DFT-r2SCAN predicts that MnFe₃Ni₂Ge₂ (Fmmm) (remark: without LO-TO splitting) has a highest Γ-point phonon frequency of 307 cm^-1.

DFT-r2SCAN gives Na₂YInO₄ (P2/m) (on the lattice of Na2YBiO4) (remark: without LO-TO splitting) a highest Γ-point phonon frequency of 481 cm^-1.

optB88-vdW gives SrSnS₂ (P4/mmm) (remark: without LO-TO splitting) a highest Γ-point phonon frequency of 230 cm^-1.

In experiments on unstrained ZrS3 (monoclinic ZrS3 type, P21/m), the highest zone-centre phonon is 527 cm⁻¹ (Raman spectroscopy). rVV10 predicts that ZrS₃ (P2₁/m) (-3% uniaxial strain along [010]) (remark: without LO-TO splitting) has a highest Γ-point phonon frequency of 498 cm^-1.